Simulation summary

Crystal	Space group	Case	Method	Result	experiment
Mo2SSeTe2	P3m1	-	PBE+D3(BJ)	lattice constant a 3.348 Å; lattice constant c 13.05 Å; density 7.319 g/cm³; mean distance to the nearest neighbour 2.586 Å	-
GaB3N2P2	P-6m2	-	rev-vdW-DF2	lattice constant a 3.081 Å; lattice constant c 13.52 Å; density 2.871 g/cm³; mean distance to the nearest neighbour 1.779 Å	-
rhombohedral Hf₂Ti₃CN₄	R3m, #160	-3% biaxial strain in the (0001) plane	PBE	lattice constant a 3.023 Å; lattice constant c 38.69 Å; density 9.250 g/cm³; mean distance to the nearest neighbour 2.154 Å; shortest distance from N to its first shell of neighbours 2.122 Å; longest distance from N to its first shell of neighbours 2.255 Å	-
Pd	-	at 2.5 GPa	PBEsol	lattice constant a 3.857 Å; density 12.31 g/cm³; mean distance to the nearest neighbour 2.728 Å; shortest distance from Pd to its first shell of neighbours 2.728 Å; longest distance from Pd to its first shell of neighbours 2.728 Å; change in volume -1.172 %	Pd (cubic, Fm-3m) at ambient pressure: a = 3.89 Å; Pd (fcc, Fm-3m) at ambient pressure: density 11.97 g/cm³ (293 K)
monoclinic Ca₂NiAs₂O₈	C2/m, #12	-	PBE+U	lattice constant a 11.56 Å; lattice constant b 5.347 Å; lattice constant c 6.641 Å; β of the conventional cell 113.3 °	-
cubic Sn	Fd3̄m, #227	at 8 GPa	PBEsol	lattice constant a 6.234 Å; density 6.509 g/cm³; mean distance to the nearest neighbour 2.699 Å; mean distance from the Sn site to its 4 nearest neighbours 2.699 Å	Sn (diamond structure, Fd-3m) at ambient pressure: a = 6.489 Å; Sn (grey, diamond, Fd-3m) at ambient pressure: density 5.75 g/cm³ (298 K)
NaCoMn2O6	C2/m	-	PBE+U	lattice constant a 4.963 Å; lattice constant b 8.604 Å; lattice constant c 6.045 Å; β of the conventional cell 108.2 °	-
trigonal HgZnSSe	P3m1, #156	-	PBEsol	lattice constant a 4.064 Å; lattice constant c 6.684 Å; density 6.548 g/cm³; mean distance to the nearest neighbour 2.409 Å	-